Simulation summary

According to r2SCAN, Sc5Co (C2/m) has an a-axis length of 11.09 angstrom, a lattice parameter b of 3.277 angstrom, a length of lattice vector c of 7.690 angstrom, a mass per unit volume of 3.635 g/cm^3, a nearest-neighbor distance averaged over all atoms of 2.768 angstrom and a conventional unit-cell parameter β of 111.9 degrees.
According to HSE06, Ruddlesden-Popper Sr2SnO4 (I4/mmm, #139) (under 3 GPa) has an a-axis length of 4.027 angstrom, a length of lattice vector c of 12.54 angstrom, a mass per unit volume of 5.849 g/cm^3 and a nearest-neighbor distance averaged over all atoms of 2.129 angstrom. Experiment gives Sr2SnO4 (K2MgF4 type, I4/mmm) at ambient pressure a = 4.037, c = 12.53 Å.
At the r2SCAN level, Ta5AgIn4 (P4/mmm) (at 8 GPa) shows an a-axis length of 2.878 angstrom, a length of lattice vector c of 21.82 angstrom, a mass per unit volume of 13.52 g/cm^3, a nearest-neighbor distance averaged over all atoms of 2.878 angstrom, a d_min(Ag–first shell) of 2.878 angstrom and a longest Ag bond length in the first coordination shell of 2.886 angstrom.
At the r2SCAN level, monoclinic Zn3Sn3Se5Te (C2/m, #12) shows an a-axis length of 12.94 angstrom, a lattice parameter b of 5.732 angstrom, a length of lattice vector c of 8.184 angstrom, a mass per unit volume of 6.228 g/cm^3, a nearest-neighbor distance averaged over all atoms of 2.784 angstrom and a conventional unit-cell parameter β of 109.3 degrees.
At the r2SCAN level, rhombohedral InMgSb (R3m, #160) ((0001) biaxial strain, ε = -3.6%) shows an a-axis length of 4.286 angstrom, a length of lattice vector c of 30.29 angstrom, a mass per unit volume of 5.393 g/cm^3, a nearest-neighbor distance averaged over all atoms of 2.926 angstrom, a d_min(Sb–first shell) of 2.911 angstrom and a longest Sb bond length in the first coordination shell of 3.376 angstrom.
According to PBE+U, tetragonal LiPd2VO4 (P4/nmm, #129) has an a-axis length of 6.906 angstrom and a length of lattice vector c of 4.179 angstrom.
At the r2SCAN level, triclinic CuAg3Zn2Si2S8 (P1, #1) (+2% uniaxial strain parallel to [010]) shows an a-axis length of 6.323 angstrom, a lattice parameter b of 6.979 angstrom, a length of lattice vector c of 7.296 angstrom, a mass per unit volume of 4.284 g/cm^3, a nearest-neighbor distance averaged over all atoms of 2.240 angstrom and a d_min(S–first shell) of 2.112 angstrom.
At the PBEsol level, H2CdF4 (C2/m) shows an a-axis length of 10.40 angstrom, a lattice parameter b of 3.917 angstrom, a length of lattice vector c of 3.921 angstrom, a mass per unit volume of 4.263 g/cm^3, a nearest-neighbor distance averaged over all atoms of 1.313 angstrom and a conventional unit-cell parameter β of 111.8 degrees.
According to r2SCAN, monoclinic Ca2HgO2I2 (C2/m, #12) has an a-axis length of 11.94 angstrom, a lattice parameter b of 4.032 angstrom, a length of lattice vector c of 8.542 angstrom, a mass per unit volume of 5.511 g/cm^3, a nearest-neighbor distance averaged over all atoms of 2.499 angstrom and a conventional unit-cell parameter β of 123.9 degrees.
According to r2SCAN, hexagonal TaNbC2 (P-6m2, #187) (under 5 GPa) has an a-axis length of 3.088 angstrom, a length of lattice vector c of 5.329 angstrom, a mass per unit volume of 11.24 g/cm^3 and a nearest-neighbor distance averaged over all atoms of 2.224 angstrom.
According to r2SCAN, tetragonal RbKSc2As2O (I4mm, #107) has an a-axis length of 4.382 angstrom, a length of lattice vector c of 17.53 angstrom, a mass per unit volume of 3.753 g/cm^3 and a nearest-neighbor distance averaged over all atoms of 2.643 angstrom.
At the r2SCAN+D3(BJ) level, triclinic C9H5F3MoO3 (P1, #1) (under 8 GPa) shows an a-axis length of 5.768 angstrom, a lattice parameter b of 5.869 angstrom, a length of lattice vector c of 6.296 angstrom, a mass per unit volume of 2.731 g/cm^3, a nearest-neighbor distance averaged over all atoms of 1.188 angstrom and a d_min(H–first shell) of 1.068 angstrom. When C9H5F3MoO3 (P1) is measured, a = 6.453, b = 6.544, c = 6.785 Å (single crystal, 123 K, single-crystal X-ray diffraction, on the paper's own axes).
At the PBEsol level, tetragonal LaMnNP (P4/nmm, #129) ((001) biaxial strain, ε = +3%) shows an a-axis length of 3.879 angstrom, a length of lattice vector c of 7.912 angstrom, a mass per unit volume of 6.663 g/cm^3, a nearest-neighbor distance averaged over all atoms of 2.034 angstrom, a d_min(La–first shell) of 2.444 angstrom and a longest La bond length in the first coordination shell of 2.751 angstrom.
According to r2SCAN, CuPtNi2Al2 (Amm2) (-0.8% uniaxial strain along [001]) has an a-axis length of 3.620 angstrom, a lattice parameter b of 3.745 angstrom, a length of lattice vector c of 11.01 angstrom, a mass per unit volume of 9.565 g/cm^3, a nearest-neighbor distance averaged over all atoms of 2.520 angstrom and a d_min(Cu–first shell) of 2.534 angstrom.
At the r2SCAN level, Ga4B2P5Sb (P3m1) shows an a-axis length of 3.712 angstrom, a length of lattice vector c of 18.56 angstrom, a mass per unit volume of 4.326 g/cm^3 and a nearest-neighbor distance averaged over all atoms of 2.200 angstrom.
According to r2SCAN, MgCoZn2O6 (R3) (at 5 GPa) has an a-axis length of 4.992 angstrom, a length of lattice vector c of 13.18 angstrom, a mass per unit volume of 5.428 g/cm^3, a nearest-neighbor distance averaged over all atoms of 1.876 angstrom and an average nearest-neighbor distance at the 6-coordinate Co site of 1.839 angstrom.
According to PBEsol, trigonal Ca3FeNb2O9 (P-3m1, #164) (under 3 GPa) has an a-axis length of 5.534 angstrom, a length of lattice vector c of 6.808 angstrom, a mass per unit volume of 4.652 g/cm^3, a nearest-neighbor distance averaged over all atoms of 2.099 angstrom, a d_min(Fe–first shell) of 1.965 angstrom and a longest Fe bond length in the first coordination shell of 1.965 angstrom.
At the r2SCAN level, trigonal SrRuTeO6 (P312, #149) shows an a-axis length of 5.244 angstrom, a length of lattice vector c of 5.361 angstrom, a mass per unit volume of 5.363 g/cm^3 and a nearest-neighbor distance averaged over all atoms of 2.016 angstrom.
At the HSE06+D3 level, In4Ga2Se5S (P3m1) (-1.2% uniaxial strain along [1-100]) shows an a-axis length of 3.869 angstrom, a mass per unit volume of 5.166 g/cm^3, a nearest-neighbor distance averaged over all atoms of 2.550 angstrom, a d_min(S–first shell) of 2.512 angstrom and a longest S bond length in the first coordination shell of 2.518 angstrom.
According to r2SCAN, trigonal Mg4SnSiO8 (P3m1, #156) (-2% uniaxial strain parallel to [1-100]) has an a-axis length of 5.941 angstrom, a length of lattice vector c of 5.024 angstrom, a mass per unit volume of 3.962 g/cm^3, a nearest-neighbor distance averaged over all atoms of 1.853 angstrom, a d_min(O–first shell) of 1.645 angstrom and a longest O bond length in the first coordination shell of 2.130 angstrom.
According to r2SCAN, NbC (P-6m2) (+1.6% uniaxial strain along [0001]) has an a-axis length of 3.048 angstrom, a length of lattice vector c of 2.908 angstrom, a mass per unit volume of 7.444 g/cm^3, a nearest-neighbor distance averaged over all atoms of 2.283 angstrom, a d_min(C–first shell) of 2.283 angstrom and a longest C bond length in the first coordination shell of 2.283 angstrom. In the lab, unstrained NbC (Fm-3m) shows a density of 7.8 g/cm³ (298 K).
According to PBEsol, tetragonal Co4Pt5Cu (P4/mmm, #123) ((001) biaxial strain, ε = +2%) has an a-axis length of 2.727 angstrom, a length of lattice vector c of 17.75 angstrom, a mass per unit volume of 16.04 g/cm^3, a nearest-neighbor distance averaged over all atoms of 2.608 angstrom, a d_min(Pt–first shell) of 2.585 angstrom and a longest Pt bond length in the first coordination shell of 2.727 angstrom.
At the HSE06 level, cubic Cs6TeSO8F2 (F-43m, #216) ((111) biaxial strain, ε = -3%) shows an a-axis length of 12.07 angstrom, a mass per unit volume of 4.253 g/cm^3, a nearest-neighbor distance averaged over all atoms of 2.230 angstrom, a d_min(S–first shell) of 1.476 angstrom, a longest S bond length in the first coordination shell of 1.476 angstrom and a strain perpendicular to the (111) plane of 2.373 %.
According to r2SCAN, MnFe4Ni15 (P4/mmm) has an a-axis length of 3.522 angstrom, a length of lattice vector c of 17.61 angstrom, a mass per unit volume of 8.808 g/cm^3 and a nearest-neighbor distance averaged over all atoms of 2.476 angstrom.